1. Cs2HfCl6 (#225), under biaxial strain of -1.5% in the (110) plane: PET-OMat-S+D3(BJ) (machine-learned potential) atomic volume 30.9 Å³ per atom
2. Sr3Ti2SnO9 (#123), under biaxial strain of +4.5% in the (001) plane: rigid-ion Morse (force field) atomic volume 13.3 Å³ per atom
3. Ba3TiO5 (I4/mcm), -0.5% biaxial strain in the (110) plane: rigid-ion Morse (force field) atomic volume 17.9 Å³ per atom
4. rock salt PbSe: GFN1-xTB (tight binding) atomic volume 26.0 Å³ per atom [experiment: volume 28.45 Å³/atom (120 K, diffraction)]
5. Ru2Pt2GeSi3 (#6): PET-OMat-S (machine-learned potential) atomic volume 14.8 Å³ per atom
6. CaC6 (Pm-3m): LDA atomic volume 8.4 Å³ per atom
7. IrPtNi2Si4 (#6), under biaxial strain of +1% in the (100) plane: MACE-MPA-0 (machine-learned potential) atomic volume 13.8 Å³ per atom
8. MoPt (#187): PET-OMat-S (machine-learned potential) atomic volume 15.5 Å³ per atom
9. FeCo7 (#187), under biaxial strain of +0.8% in the (0001) plane: SevenNet-l3i5 (machine-learned potential) atomic volume 11.0 Å³ per atom
10. La2Si2O7 (#11): PET-OMat-S (machine-learned potential) atomic volume 15.1 Å³ per atom [experiment: La2Si2O7 (P-1): volume 13.17 Å³/atom (diffraction)]
11. Ti2MoFe (#10), +2% [001] uniaxial strain: MACE-MPA-0 (machine-learned potential) atomic volume 14.8 Å³ per atom
12. CaBi2SnO6 (R-3): AM05 atomic volume 15.1 Å³ per atom
13. KLaSn2O6 (#123): MACE-MPA-0 (machine-learned potential) atomic volume 13.8 Å³ per atom
14. ordered Sn0.5Si4.5C (#143), under biaxial strain of +1% in the (0001) plane: PET-OMAD-S (machine-learned potential) atomic volume 17.3 Å³ per atom
15. beta1-NiZn (P4/mmm): PBE atomic volume 12.1 Å³ per atom [experiment: volume 12.19 Å³/atom (diffraction)]
16. α-BeCl2 (#72), under biaxial strain of -2% in the (100) plane: MACE-MPA-0+D3(BJ) (machine-learned potential) atomic volume 22.1 Å³ per atom [experiment: unstrained BeCl2 (Ibam): volume 22.58 Å³/atom (diffraction)]
17. Pb5SSeTe3 (#107), -0.8% [001] uniaxial strain: PBE atomic volume 32.6 Å³ per atom
18. CdMgSSe (#156), +1% [1-100] uniaxial strain: PBE atomic volume 26.4 Å³ per atom
19. spinel ZnAl2S4: PET-OMat-S (machine-learned potential) atomic volume 18.3 Å³ per atom [experiment: volume 17.88 Å³/atom (diffraction)]
20. hexagonal K3Bi (#194): PET-OMAD-S+D3(BJ) (machine-learned potential) atomic volume 40.3 Å³ per atom [experiment: volume 45.17 Å³/atom (diffraction)]
21. ReMoO6 (#129), under biaxial strain of -4.5% in the (001) plane: PBE atomic volume 15.7 Å³ per atom
22. Ba2Sm2Fe4O11 (#65): PBE+U atomic volume 13.0 Å³ per atom [experiment: Ba2Sm2Fe4O11 (Pmna): volume 12.64 Å³/atom (diffraction)]
23. rock salt CsCl: PBE atomic volume 44.2 Å³ per atom [experiment: volume 43.24 Å³/atom (diffraction)]
24. cubic perovskite PbGeO3, +2% [001] uniaxial strain: vdW-DF-cx atomic volume 11.8 Å³ per atom [experiment: unstrained PbGeO3 (R-3): volume 17.08 Å³/atom (293 K, diffraction)]